anti-K2NiF4-type Ba4As2O: theory against experiment

Lattice constant a. Calculations give 5.152 Å with DFT-PBEsol. In the lab it is 5.125 Å.

Lattice constant c. Calculations give 17.13 Å with DFT-PBEsol. Measurements give 17.336 Å.